[PET-MAD-S 1.6 (machine-learned potential)] wurtzite CSi, +3% biaxial strain in the (0001) plane: strain-induced change in total energy = 30.61 meV atom⁻¹, mean in-plane normal stress in the tension-positive convention = 15.04 GPa
[GGA-PBEsol] YAgO2 (P63/mmc): modulus of rigidity (Hill average) = 30.87 GPa, Hill-averaged Young's modulus = 85.13 GPa, c11 = 177.7 GPa, c12 = 63.31 GPa, c13 = 83.19 GPa
[GGA-PBE] tetragonal GeO2, at 12 GPa: V/N = 9 Å³ per atom; vs observed: GeO2 (P42/mnm) at ambient pressure: volume = 9.23 Å³/atom (diffraction)
[WC] LiS2Y (R-3m, No. 166): modulus of rigidity (Hill average) = 34.96 GPa, Hill-averaged Young's modulus = 85.97 GPa, c11 = 123.6 GPa, c12 = 32.34 GPa, c13 = 25.44 GPa
[PBE+D3(BJ)] 1T-S2Sn: calculated direct band gap = 1.675 eV; vs observed: smallest direct gap = 2.88 eV (optical measurement)
[GGA-PBEsol] A-La2O3, +2.4% biaxial strain in the (0001) plane: frequency of the lowest Γ-point optical mode (negative values denote imaginary frequencies) = 103.8 cm^-1
[PET-OMAD-S (machine-learned potential)] hexagonal close-packed Zn: V/N = 14 Å³ per atom; vs observed: volume = 15.21 Å³/atom (diffraction)
[SCAN] Al2B6Ta (R-3m, No. 166): density of electronic states g(E) within roughly 0.4 eV on either side of the Fermi level = 0.140 states/eV per atom
[DFT-LDA] rock-salt CdTe (Fm-3m) (remark: doubtful: it includes the strain energy of another functional's geometry): energy difference ΔE with respect to the wurtzite phase = 97.90 meV atom⁻¹
[DFT-LDA] AlCuNi (P3m1, No. 156): V/N = 12 Å³ per atom
[GW (G0W0 from PBEsol)] BeS (F-43m, No. 216), on the lattice of BeSe: calculated band gap = 4.7 eV; vs observed: unstrained BeS (F-43m): band gap = 5.5 eV
[GGA-PBEsol] CuTi (Pmma, No. 51): frequency of the lowest Γ-point optical mode (negative values denote imaginary frequencies) = 102.3 cm^-1
[PET-OMAD-S (machine-learned potential)] N4NbTa2Ti (I-4m2, No. 119): V/N = 10 Å³ per atom
[PET-OMAD-S (machine-learned potential)] GaBPSb (P3m1): c44 = 46.92 GPa, Poisson's ratio (Hill) = 0.232, Vickers hardness (empirical model) = 8.583 GPa, longitudinal wave velocity of the polycrystalline aggregate = 5.637 km s⁻¹, transverse acoustic velocity vT in polycrystalline form = 3.330 km s⁻¹, θD^el = 412.4 K
[PET-OMAD-S (machine-learned potential)] Mo (Im-3m), at 2.5 GPa: modulus of rigidity (Hill average) = 94.91 GPa, Hill-averaged Young's modulus = 254.7 GPa, c11 = 437.9 GPa, c12 = 183.6 GPa, c44 = 77.92 GPa, Poisson's ratio (Hill) = 0.342; vs observed: Mo (Im-3m) at ambient pressure: shear modulus = 120 GPa (polycrystal, arc-cast), Young's modulus = 324 GPa (wire), C12 = 176 GPa (single crystal, 293 K, ultrasonic); Mo (bcc, Im-3m) at ambient pressure: C44 = 110 GPa, Poisson's ratio = 0.293 (298 K); Mo (cubic, Im-3m) at ambient pressure: C11 = 441 GPa (single crystal, 298 K, adiabatic)
[GGA-PBEsol] cubic antiperovskite CMgNi3: bulk modulus B = 193 GPa; vs observed: bulk modulus = 156.9 GPa (powder, synchrotron XRD in a diamond anvil cell to 32 GPa)